WC-type NbN (P-6m2): theory against experiment

### Lattice constant c
| source | value | notes |
|---|---|---|
| lab | 2.79 Å | diffraction |
| lab | 2.772 Å | WC type, N-deficient, NbN0.80-NbN0.90 |
| PBE | 2.881 Å | calculated |
| r2SCAN | 2.876 Å | calculated |
| PBEsol | 2.856 Å | calculated |
| LDA | 2.84 Å | calculated |

### Volume
| source | value | notes |
|---|---|---|
| lab | 10.44 Å³/atom | diffraction |
| PBE | 10.93 Å³/atom | calculated |
| PW91 | 10.94 Å³/atom | calculated |
| SCAN | 10.78 Å³/atom | calculated |
| LDA | 10.48 Å³/atom | calculated |
| PBE+D3(BJ)-ATM | 10.74 Å³/atom | calculated |
| RPBE+SOC | 11.08 Å³/atom | calculated |
| SevenNet-0 (machine-learned potential) | 11.09 Å³/atom | calculated |
| PBE+rVV10L | 10.86 Å³/atom | calculated |
| PBEsol | 10.64 Å³/atom | calculated |
| rSCAN | 10.76 Å³/atom | calculated |
| r2SCAN | 10.86 Å³/atom | calculated |
| PBEsol+SOC | 10.84 Å³/atom | calculated |
| HSE06 | 10.66 Å³/atom | calculated |
| PET-OMAD-S (machine-learned potential) | 10.67 Å³/atom | calculated |

### Lattice constant a
| source | value | notes |
|---|---|---|
| lab | 2.95 Å | WC type, N-deficient, NbN0.80-NbN0.90 |
| lab | 2.94 Å | diffraction |
| LDA | 2.919 Å | calculated |
| PBE | 2.96 Å | calculated |
| PBEsol | 2.934 Å | calculated |
| r2SCAN | 2.953 Å | calculated |